PET-OMat-S (machine-learned potential) predicts that ThAu2Al2 (P4/nmm) (+0.75% biaxial strain in the (110) plane) has a mean atomic volume of 20.5 A^3/atom.

In experiments on BN (F-43m), the volume is 5.91 Å³/atom (diffraction). DFT (PBEsol) predicts that w-BN (P63mc) has a mean atomic volume of 5.9 A^3/atom.

MACE-MPA-0 (machine-learned potential) predicts that Co₂CdO₃ (#119) (remark: not the ground state) has a mean atomic volume of 13.7 A^3/atom.

PET-OMAD-S (machine-learned potential) predicts that MgZnO2 (Cmmm) (-0.8% biaxial strain in the (001) plane) has a mean atomic volume of 12.3 A^3/atom.

DFT (PBEsol) predicts that TaLaCd₂N₄ (#119) has a mean atomic volume of 14.0 A^3/atom.

PET-OMat-S (machine-learned potential) gives GeSi₁₁C₂ (#160) a mean atomic volume of 17.6 A^3/atom.

MACE-MPA-0 (machine-learned potential) predicts that Cu₂SiP₂ (#47) (at 10 GPa) (remark: doubtful: it relaxed to a cell whose proportions differ from the given one's by over 8%) has a mean atomic volume of 13.9 A^3/atom.

vdW-DF-cx gives AlBNAs (P-6m2) a mean atomic volume of 15.2 A^3/atom.